Simulation summary

According to r2SCAN, CuPt7 (space group Fm-3m) (at 10 GPa) has an a-axis lattice constant of 7.722 Å, a D_calc of 20.61 g/cm^3, a nearest-neighbor distance averaged over all atoms of 2.730 Å, a minimum first-shell coordination distance d_min of Cu of 2.730 Å, a d_max from Cu to its first coordination shell of 2.730 Å and a ΔV/V0 of -3.417 %. Experiment gives CuPt7 (Fm-3m) at ambient pressure a = 7.789 Å (diffraction). Experiment gives CuPt7 (kitagohaite, Ca7Ge type, Fm-3m) at ambient pressure a density of 19.958 g/cm³ (calculated from X-ray cell).

At the PBEsol+DMFT level, Cd2Co (space group Fddd) shows a largest persistent d-electron local moment in the paramagnet of 0.838 Bohr magnetons, a highest instantaneous on-site magnetic moment of the d electrons of 1.511 Bohr magnetons and an effective mass enhancement of 2.651.

According to r2SCAN, Fe5W4Ge (space group P4/mmm) has a heat of formation of 0.22 eV atom⁻¹.

At the HSE06 level, GaRuCl6 (space group R-3) (+1.5% biaxial strain in the (0001) plane) shows an average volume per atom of 21.4 Å3/atom.

According to r²SCAN+rVV10, Sn3TiSSe7 (space group Pm) (-1.6% biaxial strain in the (001) plane) has a reflectance (589 nm) of 29.09 %, a refractive index at 589 nm of 3.102, an extinction coefficient κ (λ = 589 nm) of 0.820, a refractive index at 193 nm of 2.025 and an extinction coefficient κ (λ = 193 nm) of 2.333.

At the SCAN+rVV10 level, AlIn3Sb4 (space group P2/m) shows an average volume per atom of 26.5 Å3/atom.

According to HSE06, AlB2-type hafnium diboride (+3% uniaxial strain along [1-100]) has a calculated band-gap energy of 0.00 eV. As measured, unstrained HfB2 (P6/mmm) has a band gap of 0 eV (a metal, no gap).

At the HSE06 level, Ni2AuIn (space group Fm-3m) shows a DOS near EF (about ±0.4 eV) of 0.387 states/eV per atom.